First-principles data

GaPO$_4$ in I$\bar{4}$, tetragonal, vanadium dopant on a P site, 1 of 5 replaced by DFT-PBE → a-axis lattice constant 5.078 Å, c-axis lattice parameter 7.609 Å, ⟨d⟩ from the doped site to its 4 NNs 1.718 Å, ΔV/V (per-atom volumes) 4.737 %
Rb2NaScF6 in Fm-3m by DFT-PBEsol → a-axis lattice constant 8.587 Å, D$_{calc}$ 3.702 g/cm³, mean nearest-neighbour (NN) spacing 2.244 Å, mean separation ⟨d⟩ between rubidium and its 12 closest neighbors 3.039 Å [expt.: a = 8.61 Å (powder X-ray diffraction)]
ordered Sn$_{0.5}$Ge$_{2.5}$N$_4$ in F$\bar{4}$3m, cubic by DFT-PBE → a-axis lattice constant 8.466 Å
K$_2$TiF$_6$ in P$\bar{3}$m1, trigonal, $\mathrm{Tl_{K}}$, 1 of 6 replaced by DFT-PBE → a-axis lattice constant 5.868 Å, c-axis lattice parameter 4.804 Å, ⟨d⟩ from the doped site to its 12 NNs 3.023 Å, ΔV/V (per-atom volumes) 2.298 %
AuIn$_2$Sn$_2$ in Fmm2, orthorhombic by DFT-PBEsol → a-axis lattice constant 4.722 Å, unit-cell parameter b 4.732 Å, c-axis lattice parameter 21.37 Å, D$_{calc}$ 9.240 g/cm³, mean nearest-neighbour (NN) spacing 3.109 Å, mean separation ⟨d⟩ between tin and its 12 closest neighbors 3.286 Å
RuAl in P4/mmm, tetragonal, $\mathrm{Ga_{Al}}$, 12.5% Ga doping, +3% biaxial strain in the (001) plane by DFT-PBEsol → a-axis lattice constant 3.065 Å, c-axis lattice parameter 2.900 Å, ⟨d⟩ from the doped site to its 14 NNs 2.779 Å, ΔV/V (per-atom volumes) -0.036 %
TaSi2C2Sn in P3m1 by DFT-PBE → a-axis lattice constant 3.100 Å, c-axis lattice parameter 10.44 Å, D$_{calc}$ 7.262 g/cm³, mean nearest-neighbour (NN) spacing 2.073 Å, shortest nearest-neighbor distance 1.875 Å
C49 TiSi2 in Cmcm by DFT-PBE → a-axis lattice constant 3.546 Å, unit-cell parameter b 13.56 Å, c-axis lattice parameter 3.578 Å [expt.: TiSi2 (Cmcm): a = 3.55, b = 13.49, c = 3.55 Å (film, X-ray diffraction, on the paper's own axes)]
vacancy-ordered double perovskite Cs2SnCl6 in Fm-3m, Sc substituting for Sn, 1 in 4 by DFT (r2SCAN) → a-axis lattice constant 10.46 Å, ⟨d⟩ from the doped site to its 6 NNs 2.484 Å, ΔV/V (per-atom volumes) -0.508 %
TiPd$_4$Te$_6$Se$_4$ in P3m1, trigonal, $\mathrm{I_{Te}}$ (site 1 of 6), 16.7% I doping by PBE+D3(BJ) → a-axis lattice constant 3.853 Å, c-axis lattice parameter 26.65 Å, ⟨d⟩ from the doped site to its 3 NNs 2.838 Å, ΔV/V (per-atom volumes) 1.660 %
In4SbP3 in P-43m by DFT-PBE → a-axis lattice constant 6.131 Å, D$_{calc}$ 4.857 g/cm³, mean nearest-neighbour (NN) spacing 2.636 Å, mean separation ⟨d⟩ between indium and its 4 closest neighbors 2.657 Å
Al$_2$Se$_3$ in Cc, monoclinic by DFT (r2SCAN) → a-axis lattice constant 11.81 Å, unit-cell parameter b 6.773 Å, c-axis lattice parameter 7.388 Å